crystal & symmetry & case & experiment & functional & volume [Å³ per atom] \\
\hline
FeMg6Ge2 & P-62m & - & - & optPBE-vdW & 19 \\
hexagonal NbAg$_2$ & #191 & - & - & optPBE-vdW & 18 \\
cubic CsTlRuBr$_6$ & #216 & - & - & PBEsol & 30 \\
rhombohedral LaBiO$_2$ & #166 & - & - & PBEsol & 21 \\
orthorhombic Cu$_2$HgSnSe$_4$ & #38 & - & Cu2HgSnSe4 (I-42m): volume 24.25 Å³/atom (diffraction) & PBEsol & 24 \\
RbLi3S2 & C2/m & +2.25% biaxial strain in the (100) plane & - & LDA & 20 \\
monoclinic TeAsCl & #12 & - & - & PET-OMat-S+D3(BJ) (machine-learned potential) & 26 \\
Zr2VTe4 & P-1 & - & - & PBEsol & 25 \\
MoWZr2S8 & P3m1 & - & - & r²SCAN+D3(BJ) & 20 \\
rhombohedral Ca$_4$Ag$_3$Ge & #166 & at 3 GPa & - & PBEsol & 22 \\
rhombohedral AgCu$_2$Sb$_4$ & #166 & - & - & r2SCAN & 22 \\
MgHg3S2Se2 & R3m & - & - & PBEsol & 26 \\
monoclinic Zr$_2$N$_2$O & #12 & - & - & r2SCAN & 12 \\
Cu2ZnPbS2Se2 & P1 & - & - & PBEsol & 22 \\
brookite TiO2 & Pbca & -0.75% uniaxial strain along [100] & unstrained TiO2 (Pbca): volume 10.72 Å³/atom (diffraction) & GFN1-xTB (tight binding) & 10 \\
tetragonal RhNi$_2$Cu$_2$Al$_5$ & #99 & under biaxial strain of -0.5% in the (001) plane & - & SevenNet-l3i5 (machine-learned potential) & 13 \\